AlN (space group Fm-3m), -3% biaxial strain in the (110) plane, other dimensions held | QSGW | theoretical direct band gap 9.293 eV [lab value: AlN (F-43m): smallest direct gap = 5.93 eV (film, spectroscopic ellipsometry)]
orthorhombic Si4GeSn3 (space group No. 25), -0.8% biaxial strain in the (010) plane | MACE-MPA-0 (machine-learned potential) | strain energy per atom 1.047 meV/atom | mean in-plane normal stress in the tension-positive convention -0.810 GPa
rhombohedral ZnMg4S5 (space group No. 166) | DFT-PBEsol | lowest zone-center optical phonon frequency (negative if imaginary) 76.07 cm-1 | average ε∞ 6.189 | static refractive index n(0) averaged over directions 2.488 | optical birefringence (extraordinary minus ordinary) -0.035
cubic NiCa2SbO6 (space group No. 225) | PBEsol+DMFT | max. long-lived d moment (PM state) 0.570 μB | largest instantaneous d-shell moment m_inst 1.333 μB | m*/m_band 2.203
rhombohedral PbZnF6 (space group No. 148), +3% uniaxial strain along [1-100], other dimensions held | PBE0+SOC | theoretical direct band gap 4.891 eV | strain energy per atom 1.619 meV/atom | uniaxial stress (tension positive) 1.125 GPa
tetragonal Zn2Hg2BeSe5 (space group No. 119), -1.2% uniaxial strain along [100] | DFT-PBEsol | cell volume per atom 23 Å^3/atom
trigonal Ga2In2PAs3 (space group No. 156) | hybrid DFT (HSE06) | theoretical direct band gap 0.485 eV
K2GaAlO4 (space group I-4) | MACE-MPA-0 (machine-learned potential) | cell volume per atom 15 Å^3/atom
trigonal Zn3HgTe4 (space group No. 156) | Stillinger-Weber (force field) | cell volume per atom 30 Å^3/atom
Ta2TiCo9 (space group P-3m1), +1.5% biaxial strain in the (0001) plane | PET-MAD-S 1.6 (machine-learned potential) (remark: without LO-TO splitting) | highest-frequency Γ mode without LO–TO splitting 275 cm-1
HfZrSc2Ga4Sb4 (space group I4mm) | DFT-PBEsol | transverse acoustic velocity vT in polycrystalline form 2.038 km s⁻¹ | Debye temperature ΘD from the average sound velocity 246.3 K
tetragonal Ni4Pt (space group No. 87), -3% uniaxial strain along [110] | DFT-PBEsol | net magnetization 0.6 μB/atom
orthorhombic Ir2VTaO8 (space group No. 71), -0.5% biaxial strain in the (001) plane | hybrid DFT (HSE06) | theoretical bandgap 0.0 eV
chalcopyrite CuBSe2 | DFT (r2SCAN) | elastic modulus C44 69.26 GPa | highest phonon frequency at q = 0 for the cell used in the calculation 580.4 cm-1 | Hill-averaged Poisson ratio 0.266 | longitudinal sound speed in the polycrystalline material 5.466 km s⁻¹ | transverse acoustic velocity vT in polycrystalline form 3.088 km s⁻¹ | Debye temperature ΘD from the average sound velocity 398.4 K
trigonal BiRuLaO6 (space group No. 149) | hybrid DFT (HSE06) | formation energy per atom -1.7 eV/atom
Y2O2Te (space group I4/mmm), -0.8% uniaxial strain along [100] | hybrid DFT (HSE06) | lattice parameter c 12.47 Å | crystal density 5.913 g/cm^3 | mean NN distance 2.464 Å | minimum first-shell coordination distance d_min of O 2.224 Å | longest O bond length in the first coordination shell 2.234 Å | average strain perpendicular to the loading direction 0.170 %